Simulation summary

compound  symmetry  system  functional  remark  result  expt.
ZrSiC2  P63mc  -  DFT-PBEsol  doubtful  direction-averaged optical dielectric constant 16.15; directionally averaged long-wavelength refractive index 4.019  -
Cu$_2$CdI$_4$  I$\bar{4}$2m  -  DFT-PBEsol  doubtful  direction-averaged optical dielectric constant 5.917; directionally averaged long-wavelength refractive index 2.432  -
Rb$_3$TaTe$_2$Po$_2$  Fmm2  -  DFT (r2SCAN)  -  direction-averaged optical dielectric constant 4.728; directionally averaged long-wavelength refractive index 2.174  -
Zn3CdO2S2  C2  -  r2SCAN+D4  -  direction-averaged optical dielectric constant 5.397; directionally averaged long-wavelength refractive index 2.323  -
BaBiAsB$_2$O$_7$  R3  -  DFT (LDA)  -  direction-averaged optical dielectric constant 3.988; directionally averaged long-wavelength refractive index 1.997; signed birefringence (n$_ε$ − n$_ω$) -0.186  -
Na$_2$HfZr$_3$N$_6$  Cm  -  DFT (r2SCAN)  -  direction-averaged optical dielectric constant 7.174; directionally averaged long-wavelength refractive index 2.679  -
Sn$_2$Nb$_2$O$_7$  C2/m  -  DFT (r2SCAN)  -  direction-averaged optical dielectric constant 5.754; directionally averaged long-wavelength refractive index 2.399  -
K$_2$CaI$_2$Br$_2$  Cm  -  r2SCAN+D4  -  direction-averaged optical dielectric constant 2.960; directionally averaged long-wavelength refractive index 1.720  -
ScAl$_3$GeO$_8$  Cm  -  DFT (r2SCAN)  -  direction-averaged optical dielectric constant 3.263; directionally averaged long-wavelength refractive index 1.806  -
Be$_2$Si$_2$P$_3$As  C2  -  DFT-PBEsol  doubtful  direction-averaged optical dielectric constant 10.07; directionally averaged long-wavelength refractive index 3.173  -
HfAuGa  F$\bar{4}$3m  -  DFT-PBEsol  doubtful  direction-averaged optical dielectric constant 20.57; directionally averaged long-wavelength refractive index 4.536  -
tetragonal BaO$_2$  I4/mmm  +3.6% shear deformation between [001] and [110]  DFT (LDA)  -  direction-averaged optical dielectric constant 3.636; directionally averaged long-wavelength refractive index 1.907  unstrained BaO2 (I4/mmm): refractive index 1.775 (at 589 nm, middle principal value)
LiCd$_2$InTeSe$_3$  Cm  -  DFT-PBEsol  doubtful  direction-averaged optical dielectric constant 7.197; directionally averaged long-wavelength refractive index 2.683  -
CsAuHgTe$_2$  Cmme  -  DFT-PBEsol  doubtful  direction-averaged optical dielectric constant 8.011; directionally averaged long-wavelength refractive index 2.830  -
Ga$_2$BP$_3$  I$\bar{4}$m2  -  DFT-PBEsol  doubtful  direction-averaged optical dielectric constant 11.21; directionally averaged lattice thermal conductivity κ$_L$ at room temperature 45.38 W m⁻¹ K⁻¹; lattice thermal conductivity κ$_⊥$ (normal to c) at room temperature 51.04 W m⁻¹ K⁻¹; lattice thermal conductivity (κ$_{xx}$ + κ$_{yy}$ + κ$_{zz}$)/3 at room temperature with one isotope per element 47.95 W m⁻¹ K⁻¹; directionally averaged long-wavelength refractive index 3.348  -
FrYO2  P63/mmc  -  SG4  -  direction-averaged optical dielectric constant 4.473; directionally averaged long-wavelength refractive index 2.115; signed birefringence (n$_ε$ − n$_ω$) -0.055  -
Ba$_2$WO$_5$  Pnma  under uniaxial strain of +3.6% in the [100] direction  r2SCAN+D3(BJ)  -  direction-averaged optical dielectric constant 4.149; directionally averaged long-wavelength refractive index 2.037  -
KMgAuSe$_2$  P2/c  -  r2SCAN+D3(BJ)  -  direction-averaged optical dielectric constant 4.768; directionally averaged long-wavelength refractive index 2.184  -
InAl$_3$PAs$_3$  Pmm2  under uniaxial strain of -2% in the [010] direction  DFT-PBEsol  doubtful  direction-averaged optical dielectric constant 10.10; directionally averaged long-wavelength refractive index 3.178  -
Si$_2$Se$_2$SO  C2  -  r2SCAN+D3(BJ)  -  direction-averaged optical dielectric constant 4.572; directionally averaged long-wavelength refractive index 2.138  -
SrCaSn$_2$S$_4$  P2/m  -  DFT-PBEsol  doubtful  direction-averaged optical dielectric constant 8.436; directionally averaged long-wavelength refractive index 2.905  -
Sr5CaGeO8  Immm  -  DFT (r2SCAN)  -  direction-averaged optical dielectric constant 3.419; directionally averaged long-wavelength refractive index 1.849  -
Na$_3$Ba$_2$CaP$_2$Bi  Amm2  -  r2SCAN+D4  doubtful  direction-averaged optical dielectric constant 8.153; directionally averaged long-wavelength refractive index 2.855  -
Al3PAs2  Pmm2  -  DFT-PBEsol  doubtful  direction-averaged optical dielectric constant 9.092; directionally averaged lattice thermal conductivity κ$_L$ at room temperature 37.70 W m⁻¹ K⁻¹; lattice thermal conductivity (κ$_{xx}$ + κ$_{yy}$ + κ$_{zz}$)/3 at room temperature with one isotope per element 37.70 W m⁻¹ K⁻¹; directionally averaged long-wavelength refractive index 3.015  -
La2Bi2O4SeS  Pm  -  DFT-PBEsol  -  direction-averaged optical dielectric constant 7.063; directionally averaged long-wavelength refractive index 2.658  -
Hf$_2$PbGeO$_8$  Cmmm  -  DFT-PBEsol  doubtful  direction-averaged optical dielectric constant 5.349; directionally averaged lattice thermal conductivity κ$_L$ at room temperature 13.49 W m⁻¹ K⁻¹; lattice thermal conductivity (κ$_{xx}$ + κ$_{yy}$ + κ$_{zz}$)/3 at room temperature with one isotope per element 13.57 W m⁻¹ K⁻¹; directionally averaged long-wavelength refractive index 2.313  -
YAlO$_3$  Pnma  (001) in-plane biaxial strain of -2.4%  DFT (LDA)  -  direction-averaged optical dielectric constant 4.190; directionally averaged long-wavelength refractive index 2.047  unstrained YAlO3 (Pnma): refractive index 1.95; unstrained YAlO3 (orthorhombic distorted perovskite (Pbnm), Pnma): electronic permittivity 3.7 (single crystal, along c, 300 K, spectroscopic ellipsometry)
KNaTeBr$_6$  P312  under uniaxial strain of -0.5% in the [11$\bar{2}$0] direction  DFT-PBEsol  -  direction-averaged optical dielectric constant 3.541; directionally averaged long-wavelength refractive index 1.882  -
Al$_5$N$_3$O$_3$  Pmm2  -  r2SCAN+D3(BJ)  -  direction-averaged optical dielectric constant 3.356; directionally averaged long-wavelength refractive index 1.832  -
InAl$_4$Sb$_5$  I$\bar{4}$m2  -  DFT-PBEsol  doubtful  direction-averaged optical dielectric constant 12.81; directionally averaged long-wavelength refractive index 3.579  -
KNaCdSe2  I-4m2  -  DFT (LDA)  doubtful  direction-averaged optical dielectric constant 5.871; directionally averaged long-wavelength refractive index 2.423  -
Li4IClBr2  I-4  -  DFT (r2SCAN)  -  direction-averaged optical dielectric constant 2.727; directionally averaged long-wavelength refractive index 1.651; signed birefringence (n$_ε$ − n$_ω$) 0.000  -